Simulation summary

| compound | symmetry | system | method | remark | theoretical band gap [eV] | experiment |
|---|---|---|---|---|---|---|
| W₂ZrPd₄Ge₂Si₂ | Immm | - | HSE | - | 0.00 | - |
| ScInB₂N₄ | P4/mmm | - | GGA-PBEsol | - | 0.00 | - |
| alpha-YSF | - | - | B3PW91 | - | 2.67 | - |
| GdNiIn₂ | Cmcm | - | SCAN+rVV10 | - | 0.00 | - |
| MgHgMn₂Te₄ | R3m | - | PBE0 | not the ground state | 1.81 | - |
| YPb₃ | Pm3̄m | using the CaPb₃ cell parameters | SCAN | - | 0.00 | unstrained YPb3 (L1_2, Pm-3m): band gap = 0 eV (a metal, no gap) |
| ZnGeAs₂ | P4̄m2 | - | MN12-SX | - | 0.00 | ZnGeAs2 (I-42d): band gap = 1.15 eV |
| HgGe₂SnSe₄ | Cmmm | - | HSE | - | 0.00 | - |
| ordered Si₀.₅Ge₀.₅ | P3m1 | - | rVV10 | - | 0.47 | Si0.5Ge0.5 (alloy, amorphous): optical gap = 1.43 eV (film, hydrogenated a-Si,Ge:H, about 50 at.% Ge, magnetron sputtered, Tauc plot) |
| PtNi₂CuTi₄ | P4mm | using the PtNi₂CuAl₄ cell parameters | GGA-PBEsol | - | 0.00 | - |
| W₃TaS₆Se₂ | P3m1 | - | GFN1-xTB (tight binding) | - | 0.00 | - |
| MoMnCu₆ | P6̄m2 | - | HSE | not the ground state | 0.00 | - |